DFT results

Sc₂BiN₃ (Immm), (010)-oriented surface, t_film = 4.8 Å
functional: HSE
calculated direct band gap: 2.932 eV

ordered W₀.₅Mo₀.₅O₃ (Pmn2₁)
functional: HSE06@PBE
calculated direct band gap: 3.688 eV

Ga2AlBi3 (I-4m2), (100) surface, 9.0 Å film
functional: GGA-PBE
calculated direct band gap: 0.171 eV

ScAlO3 (R3c), (11-20) surface, 5.1 Å film
functional: GGA-PBE
calculated direct band gap: 3.830 eV

β-sodium disulfide, (112̄0)-oriented surface, t_film = 4.5 Å
functional: GGA-PBE
calculated direct band gap: 1.906 eV

ordered Mo₀.₅W₀.₅Te₂ (C2/m), ultrathin sheet, 4-layer stack
functional: r²SCAN+rVV10
calculated direct band gap: 1.076 eV

Cd2SnO4, (010) film, about 10 Å thick
functional: SCAN
calculated direct band gap: 1.057 eV

wurtzite germanium carbide
functional: PBE+D3(BJ)
calculated direct band gap: 2.791 eV

alumina (Al₂O₃) (R3m), (112̄0)-oriented surface, t_film = 9.1 Å
functional: GGA-PBEsol
calculated direct band gap: 3.455 eV
experimental value: bulk Al2O3 (R-3c): band gap = 9.0 eV

ordered Hf₀.₅Ti₀.₅O₂ (P2/c)
functional: HSE
calculated direct band gap: 4.486 eV

ordered CdSe₀.₅Te₀.₅ (P3m1), (112̄0)-oriented surface, t_film = 8.8 Å
functional: HSEsol
calculated direct band gap: 2.366 eV

Hg₂MgS₂Se (P3m1), (112̄0)-oriented surface, t_film = 8.5 Å
functional: HSE06@PBE
calculated direct band gap: 2.033 eV

ordered In₀.₅Al₀.₅P₀.₅Sb₀.₅ (R3m)
functional: HSE06@PBE
calculated direct band gap: 0.728 eV

In2SeS (Pmn21), (100) surface, 8.2 Å film
functional: GGA-PBE
calculated direct band gap: 1.308 eV

cesium telluride (Cs₂Te) (Pnma), (001)-oriented surface, t_film = 11.4 Å
functional: GGA-PBEsol
calculated direct band gap: 1.749 eV
experimental value: Cs2Te (Pnma): band gap = 3.2 eV (p-type)

cubic cadmium fluoride, (110)-oriented surface, t_film = 11.2 Å
functional: DFT-LDA
calculated direct band gap: 3.095 eV
experimental value: bulk CdF2 (Fm-3m): smallest direct gap = 8.4 eV

Si3H, sheet, with Br for the outermost H
functional: r²SCAN
calculated direct band gap: 1.847 eV

c-boron arsenide, (110)-oriented surface, t_film = 11.8 Å
functional: DFT-LDA
remark: doubtful: the gap is so narrow that the bands may be crossed or inverted
calculated direct band gap: 1.118 eV
experimental value: bulk BAs (zinc blende, F-43m): smallest direct gap = 4.12 eV (300 K, spectroscopic ellipsometry)

Hf3TiS8 (P-3m1), sheet, 2 layers
functional: HSE
calculated direct band gap: 1.440 eV

zinc-blende cadmium selenide, (110)-oriented surface, t_film = 10.8 Å
functional: GLLB-SC
calculated direct band gap: 2.381 eV
experimental value: bulk CdSe (sphalerite, F-43m): band gap = 1.7 eV (300 K, direct)

silica (SiO₂) (Cc), (010)-oriented surface, t_film = 4.4 Å
functional: HSE06@PBE
calculated direct band gap: 7.315 eV
experimental value: bulk SiO2 (P42/mnm): optical gap = 8.75 eV (single crystal, 290 K, optical absorption threshold)

ordered GaTe₀.₅Se₀.₅ (R3m), ultrathin sheet, thickness 1 layer
functional: PBE+D3(BJ)
calculated direct band gap: 1.233 eV
experimental value: GaTe0.5Se0.5 (alloy, monoclinic, C2/m): band gap = 1.8 eV (nanostructure, photoluminescence)

ordered Cd₀.₅Hg₀.₅Se₀.₅Te₀.₅ (P3m1), (112̄0)-oriented surface, t_film = 6.6 Å
functional: DFT-LDA
calculated direct band gap: 1.245 eV

AlAgSSe (Cc)
functional: DFT-LDA
calculated direct band gap: 1.332 eV

HfSi₄C₅ (I4̄)
functional: r²SCAN
calculated direct band gap: 2.270 eV

zinc fluoride (ZnF₂), (001) thin film, thickness ~8 Å, Mg replacing the outermost Zn atoms
functional: HSE06@PBE
calculated direct band gap: 6.937 eV

AlGa₂As₂Sb (P3m1), (112̄0)-oriented surface, t_film = 4.1 Å
functional: DFT-LDA
calculated direct band gap: 1.557 eV

Ga₃PAsSb (P3m1), (112̄0)-oriented surface, t_film = 6.1 Å
functional: DFT-LDA
calculated direct band gap: 0.315 eV

rutile TiO2 (P42/mnm), (100) surface, 11.5 Å film
functional: HSEsol
calculated direct band gap: 3.615 eV
experimental value: bulk TiO2 (rutile, P42/mnm): smallest direct gap = 3.2 eV

tetragonal platinum(II) sulfide
functional: HSE
calculated direct band gap: 1.701 eV
experimental value: optical gap = 0.8 eV (300 K, direct)

boron antimonide (BSb) (F4̄3m)
functional: r²SCAN+rVV10
calculated direct band gap: 2.710 eV

PbSb2O6-type calcium metaantimonate (P3̄1m), (112̄0)-oriented surface, t_film = 10.6 Å
functional: HSE
calculated direct band gap: 3.577 eV